First-principles data

[rVV10] GaAlAsSb (R3m): formation energy = -0.23 eV atom⁻¹
[PBE0@PBE] GaAlO3 (R-3), 8 GPa: computed E_gap = 6.63 eV [lab value: GaAlO3 (alloy, R-3c): band gap = 6.45 eV (film, XPS energy-loss onset)]
[PBE] α-NaOH: longest O bond length in the first coordination shell = 0.973 angstrom
[PBE] L10 NiFe (P4/mmm): magnetic moment = 1.63 μB/atom [lab value: NiFe (alloy, Fm-3m): saturation moment per atom = 1.64 μB (magnetic induction)]
[PBE] Ba3Zr2S4Te3 (I4mm), 6 GPa: volume strain ε_V = -11.44 %
[r2SCAN] Ta4AlTe4Se4 (F-43m): average volume per atom = 25.4 Å³ per atom
[PBE0@PBE] LuAlO3 (R3m), -1% biaxial strain in the (0001) plane: computed direct band gap = 6.284 eV
[PBE] beta1-NiZn: formation energy = -0.25 eV atom⁻¹
[PBE] Mg17La2 (P6_3/mmc), (11-20) biaxial strain, ε = -2%: lattice parameter along the a axis = 10.23 angstrom, c-axis lattice parameter = 9.951 angstrom, calculated density = 2.506 g cm⁻³, average nearest-neighbor distance ⟨d_NN⟩ = 3.009 angstrom, minimum first-shell distance around La = 3.479 angstrom, longest La bond length in the first coordination shell = 3.993 angstrom [lab value: unstrained Mg17La2 (Ni17Th2 type, P63/mmc): a = 10.38 Å]
[GW (G0W0@PBE)] MgCd2Se2Te (P3m1): computed direct band gap = 1.445 eV
[PBE+U] AuCuO (Cmme): hole effective mass m_h* harmonically averaged over directions = 0.396 m0
[PET-MAD-S 1.6 (machine-learned potential)] CaGa4O7 (C2/c), -1% uniaxial strain along [001]: energy difference ΔE with respect to the unstrained lattice = 0.650 meV per atom, uniaxial stress σ (positive in tension) = -1.526 GPa
[PET-OMat-S (machine-learned potential)] cristobalite-type BPO4 (I-4), in the unit cell of BAsO4: B_0 = 44 GPa [lab value: BPO4 (I-4): bulk modulus = 56 GPa (powder, high-pressure X-ray diffraction)]
[HSE06@PBE] ordered Mg0.75Zn0.25O (P4/mmm): computed E_gap = 4.32 eV
[optB88-vdW] In2GaSe2S2 (P3m1), at 8 GPa: D(E) averaged from about 0.2 eV below to about 0.2 eV above E_F = 0.475 states/eV per atom
[r2SCAN] WSeTe, 2D form (remark: doubtful): electron affinity χ = 3.09 eV